Simulation summary

When zinc-blende CdTe (space group F-43m) (+1% uniaxial strain along [111], other dimensions held) is calculated with MACE-MPA-0+D3(BJ) (machine-learned potential), the energy relative to the unstrained cell is 0.675 meV/atom and the uniaxial stress, positive in tension is 0.603 GPa.
When layered α-LiAlO2 ((0001) biaxial strain, ε = +2.4%) is calculated with rigid-ion Morse (force field), the energy relative to the unstrained cell is 14.04 meV/atom and the mean in-plane stress, positive in tension is 11.34 GPa.
When Hf2ZrTaO8 (space group Amm2) is calculated with r2SCAN (remark: doubtful), the density of states within about 0.4 eV of the Fermi level is 0.321 states/eV per atom.
When ordered NiGe0.125Si0.875 (space group Cm) ((001) biaxial strain, ε = -0.8%) is calculated with r2SCAN, the computed band gap is 0.00 eV.
We ran HSE06@PBE on HfSn3Se8 (space group P-3m1) (-3.6% biaxial strain in the (0001) plane) (remark: doubtful: the step to a band edge, which was taken from another method's bands, may not hold here) and found that its computed band gap is 0.46 eV.
We ran BLYP on TeSe (space group P4/mmm) and found that its density of states within about 0.4 eV of the Fermi level is 0.616 states/eV per atom.
We ran PBE on monoclinic ZnWO4 ([100], [010] shear strain component = +3%) and found that its mean distance to the nearest neighbour is 1.889 Å, its shortest distance from Zn to its first shell of neighbours is 2.054 Å and its longest distance from Zn to its first shell of neighbours is 2.336 Å.
When B1 ZrN is calculated with r2SCAN, the volume is 12.1 Å³/atom. As measured, it has a volume of 11.99 Å³/atom (diffraction).
We ran r2SCAN on NiAs-type MoN (space group P6_3/mmc) and found that its density of states within about 0.2 eV of the Fermi level is 0.838 states/eV per atom.
We ran PET-OMAD-S (machine-learned potential) on PdAg2 (space group Immm) and found that its volume is 15.8 Å³/atom.
We ran PBE on TiGeO4 (space group Cmmm) (+0.5% biaxial strain in the (010) plane) and found that its energy relative to the unstrained cell is 0.892 meV/atom and its mean in-plane stress, positive in tension is 2.833 GPa.
We ran PBE on ordered ScGa0.5Al0.5O3 (space group P-6m2) and found that its hole mass (harmonic mean over directions) is 1.125 m_e.
We ran rev-vdW-DF2 on BeLa2Sb2Te (space group P-6m2) (at 3 GPa) (remark: doubtful: the gap is so narrow that the bands may be inverted) and found that its electron effective mass is 0.45 m_e.
We ran RPBE on GaSb (space group Fm-3m) and found that its computed band gap is 0.00 eV. When GaSb (F-43m) is measured, the band gap is 0.8 eV (80 K, optical absorption edge).
We ran LDA on wurtzite InAs ([1-100], [11-20] shear strain component = +1.5%) and found that its lowest optical phonon at the zone centre (negative if imaginary) is 37.35 cm⁻¹.
We ran MACE-MPA-0 (machine-learned potential) on Mn2CuCoGe2 (space group P-6m2) (remark: without LO-TO splitting) and found that its highest zone-center phonon is 248 cm-1.